HSE06@PBE gives AlInN2 (space group #156) a calculated smallest direct gap of 1.577 eV. When Al0.5In0.5N (alloy, wurtzite, P63mc) is measured, the optical gap is 2.56 eV (film, sputtered on sapphire, degenerate n-type 10^20-10^21 cm-3, Burstein-Moss shifted).
DFT-PBE gives SnGe3Si2N8 (space group #6) (+0.5% biaxial strain in the (001) plane) a lattice constant a of 8.007 Å, a lattice constant b of 3.126 Å, a lattice constant c of 8.070 Å, a density of 4.708 g/cm³, a mean distance to the nearest neighbour of 1.819 Å and a shortest distance from N to its first shell of neighbours of 1.761 Å.
WC predicts that an atomically thin sheet of RbF (on the lattice of CsF) has an ionization energy of 5.7 eV.
DFT-PBEsol gives Si2GeO6 (space group #21) (at 7.5 GPa) a lattice constant a of 5.052 Å, a lattice constant b of 8.708 Å, a lattice constant c of 5.637 Å, a density of 3.011 g/cm³, a mean distance to the nearest neighbour of 1.612 Å and a shortest distance from O to its first shell of neighbours of 1.594 Å.
PET-OMat-S (machine-learned potential) gives Al3B5N8 (space group #8) (-1% uniaxial strain along [100]) an energy relative to the unstrained cell of 1.286 meV/atom and a uniaxial stress, positive in tension of -5.207 GPa.
DFT-PBE gives Cu2Al3 (space group P-3m1) (-1.6% biaxial strain in the (0001) plane) a volume of 15 Å³/atom.
DFT (LDA) predicts that Sr2FeCoO6 (space group #225) has a volume of 10 Å³/atom.
MACE-MPA-0 (machine-learned potential) predicts that FePt (space group #221) (remark: not the ground state; without LO-TO splitting) has a top optical phonon of 154 cm-1.
DFT-PBE gives CdSnO3 (space group #155) (remark: doubtful) a hole mass (harmonic mean over directions) of 1.792 m_e.
PET-MAD-S 1.6 (machine-learned potential) gives Nb2Mo2CP3 (space group #156) a lowest optical phonon at the zone centre (negative if imaginary) of 110.0 cm⁻¹.
DFT-PBEsol gives B1 HfN (+1.2% biaxial strain in the (001) plane) (remark: without LO-TO splitting) a top optical phonon of 523 cm-1.
SevenNet-l3i5 (machine-learned potential) gives TeMoO6 (space group #11) a bulk modulus of 141 GPa.
rev-vdW-DF2 predicts that 2H-WS2 (space group #194) has a calculated band gap of 1.0 eV. As measured, WS2 (P63/mmc) has a band gap of 1.3 eV (approximate).
LAK predicts that brannerite-type ThTi2O6 (+3% uniaxial strain along [001], other dimensions held) has a hole mass (harmonic mean over directions) of 1.471 m_e.
PET-OMAD-S (machine-learned potential) predicts that Ga13Ge2 (space group #166) has a lowest optical phonon at the zone centre (negative if imaginary) of 33.56 cm⁻¹.
PET-OMAD-S (machine-learned potential) gives TiHfSiGe (space group #25) (remark: without LO-TO splitting) a top optical phonon of 351 cm-1.
DFT-PBE predicts that ScAlN2 (space group #166) has an energy of formation of -1.5 eV/atom.
DFT-r2SCAN gives Au4SnIn (space group #146) (at 8 GPa) a volume of 19 Å³/atom.
DFT (LDA) gives Hg2AsBr (space group #156) a calculated band gap of 0.0 eV.
rVV10 gives CrTaSe2Te2 (space group #187) (remark: not the ground state) a lattice constant a of 3.575 Å, a lattice constant c of 13.38 Å, a density of 7.248 g/cm³ and a mean distance to the nearest neighbour of 2.676 Å.
revPBE+D3(BJ) gives CsLuS2 (space group R-3m) a volume of 27 Å³/atom.
DFT (LDA) predicts that WSSe (space group #187) (P-6m2 order with 7% unlike pairs) (remark: doubtful: it includes the strain energy of another functional's geometry) has an energy relative to the P-6m2 order with 0% unlike pairs of -1.470 meV/atom.
HSE06@PBE gives wurtzite BN (+1.5% biaxial strain in the (0001) plane) a calculated smallest direct gap of 9.731 eV. When BN (hexagonal (layered), P63/mmc) is measured, the smallest direct gap is 6.42 eV (film, 300 K, photocurrent excitation spectroscopy).
vdW-DF predicts that cotunnite-type SnCl2 (space group #62) (+1.5% biaxial strain in the (100) plane) has a hole mass (harmonic mean over directions) of 2.323 m_e, an energy relative to the unstrained cell of 1.263 meV/atom and a mean in-plane stress, positive in tension of 0.443 GPa.